First-principles data

## Na3Cd2Cl7 in No. 36
G0W0 with spin-orbit coupling results
computed bandgap energy: 5.8 eV

## Cu2ZnSiS4 in Pmn21
r2SCAN's bands fitted to HSE06's (with spin-orbit coupling) results
SOC-included HSE06 gap of the input bands: 2.67 eV

## BaMg2Si2O7 in No. 15
r2SCAN results
clamped-ion permittivity ε∞ computed with the r2SCAN functional: 2.74

## LaNi5Si2 in No. 71
r2SCAN results
formation energy from the elements: -0.5 eV/atom

## Ca2Au3In5(100) surface in No. 36
r2SCAN+rVV10 results
surface formation energy: 1.0 J/m^2

## Ba3Sr3Bi2N2(10-10) surface in No. 194
r2SCAN+rVV10 results
E_vac − E_VBM: 3.1 eV

## cubic BAs in F-43m, (331) surface
r2SCAN+rVV10 results
remark: may be polar
surface formation energy: 2.1 J/m^2

## double perovskite calcium magnesium tungstate
HSE06 results
formation energy from the elements: -2.8 eV/atom

## zinc hexafluorostannate in No. 148
r2SCAN results
volume: 13 Å³/atom
expt.: volume = 13.55 Å³/atom (diffraction)

## Sr2MgP2 in No. 36
HSEsol results
computed bandgap energy: 1.9 eV

## cadmium(II) selenide in No. 154
vdW-DF-cx results
volume: 24 Å³/atom
expt.: CdSe (P63mc): volume = 28.05 Å³/atom (diffraction)

## Cd4TeSeS2 in No. 121
r2SCAN+rVV10 results
phononic thermal conductivity κph parallel to the crystallographic a axis at 300 K from the BTE at the r2SCAN level: 4.36 W/(m·K)
component of the lattice thermal conductivity tensor along b at 300 K (DFT-r2SCAN, BTE): 4.36 W/(m·K)
lattice contribution to the c-axis thermal conductivity at 300 K from Boltzmann transport theory at the r2SCAN level: 3.90 W/(m·K)
phonon mean-free-path at a normalised accumulated thermal conductivity of 0.5 at 300 K (Peierls–Boltzmann equation, r²SCAN): 118.5 nm
lattice contribution to the thermal conductivity at 300 K (directional average, single isotope per element, r2SCAN + BTE): 4.25 W/(m·K)
r2SCAN BTE 4ph share of heat-carrying phonon scattering at T = 300 K: 28.7 %

## Y3InSe6 in No. 36
r2SCAN+rVV10 results
highest principal lattice thermal conductivity (LTC) at 300 K from an r2SCAN phonon BTE calculation: 2.50 W/(m·K)

## Y3ThP4 in No. 65
r2SCAN results
magnetization M: 0.0 μB per atom

## ilmenite-type magnesium metagermanate in No. 148
Boltzmann equation in r2SCAN+rVV10 results
Wigner coherence term as a fraction of the total lattice thermal conductivity at 300 K (r2SCAN, Boltzmann transport): 1.97 %
lattice thermal conductivity anisotropy ratio κ_max/κ_min at 300 K (BTE, r2SCAN): 1.24
worst-direction phonon thermal conductivity kph at 300 K (Boltzmann transport, r2SCAN): 15.63 W/(m·K)
mean ratio of phonon line width to phonon frequency at 300 K (DFT-BTE, r2SCAN): 1.10 %
direction-averaged lattice thermal conductivity κL at 300 K from dispersion-corrected r2SCAN: 18.1 W/(m·K)

## Cu2MgSiTe4 in No. 121
HSEsol results
computed bandgap energy: 1.6 eV